DFT results

[SevenNet-0 (machine-learned potential)] scheelite-type LuVO4 (space group I41/a), -2.4% biaxial strain in the (110) plane: average volume per atom = 11.3 Å^3/atom [experiment: unstrained LuVO4 (I41/amd): volume = 12.80 Å³/atom (298 K, diffraction)]
[r2SCAN+rVV10] ordered Sn0.25Ge0.75S (space group Pm), +1.2% biaxial strain in the (001) plane: average volume per atom = 22.3 Å^3/atom
[PBEsol] Ba2Au4ZnGaIn2 (space group C222): average volume per atom = 24.0 Å^3/atom
[LDA] ordered SrS0.5Se0.5 (space group R-3m): average volume per atom = 27.3 Å^3/atom
[PET-OMat-S (machine-learned potential)] Y2RuZn2 (space group I4/mmm): average volume per atom = 20.5 Å^3/atom
[LDA] MgAl3O (space group Pm-3m): average volume per atom = 15.5 Å^3/atom
[PBEsol] MnFe2 (space group Cmcm), -2.4% biaxial strain in the (100) plane: average volume per atom = 9.7 Å^3/atom
[MS-PBEl] ScLiGa2 (space group R-3m): average volume per atom = 17.8 Å^3/atom
[r²SCAN] Au3Ag2 (space group C2/m), -2.4% biaxial strain in the (001) plane: average volume per atom = 17.2 Å^3/atom
[PET-OMat-S (machine-learned potential)] Sr2SnO4 (space group Pbam): average volume per atom = 15.3 Å^3/atom
[optB88-vdW] C15 LaCo2 (space group Fd-3m): average volume per atom = 15.9 Å^3/atom
[r²SCAN] TlSe-type In0.5Ga0.5Te: average volume per atom = 30.9 Å^3/atom
[optB88-vdW] Rh2CuAl2 (space group P3m1): average volume per atom = 15.4 Å^3/atom
[SCAN+rVV10] Al2NP (space group R3m), -2.4% biaxial strain in the (0001) plane: average volume per atom = 14.3 Å^3/atom
[PBEsol] Ga2BiSbO8 (space group Cmmm): average volume per atom = 11.3 Å^3/atom
[r²SCAN] SiO2 (space group C2221), +1.5% uniaxial strain along [001]: average volume per atom = 15.1 Å^3/atom [experiment: unstrained SiO2 (C2221): volume = 15.08 Å³/atom (diffraction)]